Computed values

## HfRh2 (Pnma)
r2SCAN results
bulk resistivity at room temperature: 55 μΩ·cm

## ZnTe (F-43m)
r2SCAN+rVV10 results
lattice thermal conductivity along the a axis at 300 K from the Boltzmann transport equation with r2SCAN: 20.38 W/mK
BTE-calculated b-direction phonon thermal conductivity κ_ph at 300 K in r2SCAN: 20.38 W/mK
lattice thermal conductivity along the c axis at 300 K (BTE, r2SCAN): 20.38 W/mK
Λ at κ_cum/κ_L = 0.5 (r2SCAN phonon BTE, 300 K): 454.7 nm
average lattice thermal conductivity κ_L at 300 K without isotope scattering (Boltzmann transport equation, r2SCAN): 21.30 W/mK
proportion of heat-carrying phonon scattering due to four-phonon interactions in an r2SCAN BTE calculation at 300 K: 27.1 %
lab value: thermal conductivity 18 W/(m K) (300 K), thermal conductivity 18 W/(m K) (cubic, 300 K)